PET-OMat-S (machine-learned potential) run on GaInFe2Mn4 (Pmmm) finished: average volume per atom = 13.1 Å3/atom
LDA run on NbS (P-6m2), biaxially strained by +1.5% in the (0001) plane finished: average volume per atom = 15.1 Å3/atom; vs measured: unstrained NbS (P-6m2): volume = 15.55 Å³/atom (diffraction)
PET-OMat-S (machine-learned potential) run on RhCo3Ru (R3m) finished: average volume per atom = 12.3 Å3/atom
MACE-MPA-0 (machine-learned potential) run on Ba2Al3FeO8 (P3) finished: average volume per atom = 15.9 Å3/atom
PBEsol run on Mg3CdS3Se (Pmm2) finished: average volume per atom = 23.9 Å3/atom
vdW-DF-cx run on AgF2 (Immm) finished: average volume per atom = 14.0 Å3/atom; vs measured: AgF2 (Pbca): volume = 13.80 Å³/atom (diffraction)
PBEsol run on Mn3Al2Si (Cmmm) finished: average volume per atom = 12.1 Å3/atom
LDA run on Ga2S2Te (R-3m), biaxially strained by -2% in the (0001) plane finished: average volume per atom = 20.1 Å3/atom
HISS run on SnLu2Se (R-3m) finished: average volume per atom = 26.0 Å3/atom
SevenNet-0 (machine-learned potential) run on BiCaPO6 (P312) finished: average volume per atom = 12.8 Å3/atom
LDA run on ZrSiC2 (P6_3mc) finished: average volume per atom = 12.8 Å3/atom
r2SCAN run on Al4NiCo5Ti2 (I4/mmm) finished: average volume per atom = 11.9 Å3/atom
r2SCAN run on La3In4Ge2 (C2/m), -3% biaxial strain in the (001) plane finished: average volume per atom = 26.4 Å3/atom
HSE06 run on CuSrO2 (Cmmm) finished: average volume per atom = 13.3 Å3/atom
LDA+SOC run on NbPbS3 (Pm-3m) finished: average volume per atom = 21.7 Å3/atom
PET-MAD-S 1.6 (machine-learned potential) run on YInS2 (R-3m) finished: average volume per atom = 25.8 Å3/atom